fluorite-type CoSi2 (Fm-3m) / DFT (PBE) / electronic DOS in a window of about ±0.2 eV centered on the Fermi energy: 0.356 states/eV per atom / Fermi velocity averaged over the Fermi surface: 7.241 10⁵ m/s / modulus of rigidity (Hill average): 64.51 GPa / aggregate Young's modulus Y (VRH): 172.7 GPa / elastic tensor component C$_{11}$: 236.7 GPa / elastic tensor component C$_{12}$: 148.7 GPa [measured: Young's modulus 160 GPa, C11 225 GPa (single crystal, 298 K, ultrasonic), C12 138 GPa (single crystal, 298 K, ultrasonic)]
Cd$_2$AsCl (P3m1), external pressure of 1.5 GPa / PBE+D3(BJ) / average volume per atom: 27.8 Å³/atom
LiLaCdP$_2$ (Pmmm) / r2SCAN meta-GGA / incompressibility: 65 GPa
In3Cu5O4 (P2) / HSE06 hybrid DFT / calculated VBM–CBM gap: 0.00 eV
CsCl-type KBr / r2SCAN meta-GGA / average volume per atom: 31.4 Å³/atom [measured: KBr (Fm-3m): volume 35.94 Å³/atom (diffraction)]
ordered Ga$_{0.5}$Al$_{0.5}$Sb (R3m) / DFT (PBEsol) / average volume per atom: 29.0 Å³/atom
ordered Sn$_{1.5}$Ge$_{0.5}$C (P3m1) / DFT (PBE) / average volume per atom: 20.4 Å³/atom
CuInSn2O6 (R3) / MACE-MPA-0 (machine-learned potential) / average volume per atom: 12.8 Å³/atom
BaSrTiSnO$_6$ (F-43m) / DFT-LDA / calculated VBM–CBM gap: 3.22 eV
CoAgSi$_2$ (Pmn2$_1$), with the lattice vectors of CoAgGe$_2$ / DFT (PBE) / mean nearest-neighbour (NN) spacing: 2.404 Å / mean first-shell distance ⟨R⟩ for the Si site: 2.299 Å
2H-SiC (P6$_3$mc), (0001) in-plane biaxial strain of +1% / PET-OMat-S+D3(BJ) (machine-learned potential) / average volume per atom: 10.5 Å³/atom [measured: unstrained SiC (P63mc): volume 10.34 Å³/atom (diffraction)]
W5Mo2 (Fmmm), +1.5% biaxial strain in the (100) plane / DFT (PBE) / lattice constant a: 3.146 Å / unit cell dimension b: 4.558 Å / lattice constant c: 31.96 Å / density ρ: 16.10 g/cc / mean nearest-neighbour (NN) spacing: 2.767 Å / min. W–1NN distance: 2.767 Å
NaMnAs (P4/nmm), (110) in-plane biaxial strain of +2.4% / DFT (PBEsol) / average volume per atom: 19.7 Å³/atom [measured: unstrained NaMnAs (P4/nmm): volume 20.87 Å³/atom (diffraction)]
double perovskite Ba$_2$ScNbO$_6$ / DFT (PBE) / average volume per atom: 14.3 Å³/atom
AuAlAsBr (R3m), with the lattice vectors of AuAlAsCl / DFT (PBE) / mean nearest-neighbour (NN) spacing: 2.414 Å / mean first-shell distance ⟨R⟩ for the Br site: 2.432 Å
Hf$_3$GeO$_8$ (Pm-3m) / r2SCAN meta-GGA / density ρ: 9.890 g/cc / mean nearest-neighbour (NN) spacing: 2.131 Å / lattice constant a: 4.981 Å / ⟨d⟩ from the Ge site to its 8 NNs: 2.118 Å
YInGaN$_3$ (C2/m), external pressure of 3 GPa / LAK / average electron effective mass: 0.17 m_e
W$_4$HfSi$_7$ (Amm2), external pressure of 4 GPa / r2SCAN meta-GGA / average volume per atom: 14.1 Å³/atom
Y2ZnSe4 (Fd-3m) / DFT (PBE) / calculated VBM–CBM gap: 0.19 eV
LaCo$_{12}$B$_6$ (R-3m) / DFT (PBE) / enthalpy of formation: -0.35 eV atom⁻¹
VNbC$_2$ (P-6m2), (0001) in-plane biaxial strain of -1% / DFT (PBEsol) / lattice constant a: 2.997 Å / lattice constant c: 5.019 Å / density ρ: 7.139 g/cc / mean nearest-neighbour (NN) spacing: 2.108 Å / min. V–1NN distance: 2.076 Å / longest V bond length in the first coordination shell: 2.076 Å
ordered Sr$_{0.5}$Ca$_{0.5}$HfO$_3$ (Imm2) / r2SCAN meta-GGA / average electron effective mass: 0.66 m_e
PdAuSn$_8$ (C222) / SevenNet-0 (machine-learned potential) / incompressibility: 49 GPa
SrFeCo$_4$O$_7$ (Cmc2$_1$) / r2SCAN meta-GGA / largest local spin magnetic moment μ$_{spin}$: 4.030 μB
ordered W$_{0.25}$Mo$_{0.75}$N (P2/m), uniaxially strained by -0.5% along [010] / DFT (PBEsol) / electronic DOS in a window of about ±0.2 eV centered on the Fermi energy: 0.445 states/eV per atom / E$_{strained}$ − E$_{unstrained}$: 0.445 meV/atom / tension-positive uniaxial stress: -2.493 GPa
BiScO$_3$ (R3m) / HSE06 hybrid DFT / calculated VBM–CBM gap: 4.22 eV
Ag$_2$Cu$_2$TeO$_6$ (C2/m) / DFT (PBEsol) / density ρ: 6.181 g/cc / mean nearest-neighbour (NN) spacing: 1.986 Å / lattice constant a: 5.600 Å / unit cell dimension b: 8.798 Å / lattice constant c: 6.184 Å / β (conventional cell): 92.71 degrees
TcN (Pm-3m) / DFT (PBEsol) / calculated VBM–CBM gap: 0.00 eV
Hg$_3$Sb (Pmm2), with the lattice vectors of Ag$_3$Sb / DFT (PBE) / calculated VBM–CBM gap: 0.00 eV
Fe2CoPd2Ni3 (C2/m) / DFT (PBEsol) / net spin moment: 1.26 μ_B/atom
Si$_3$GeN$_4$SeO (P1), (100) in-plane biaxial strain of +0.75% / DFT (PBEsol) (remark: doubtful) / average electron effective mass: 0.44 m_e
ordered ScIn$_{0.5}$Ga$_{0.5}$O$_3$ (P-3m1) / r2SCAN meta-GGA / harmonic average of the effective mass of holes over crystal directions: 0.752 m_e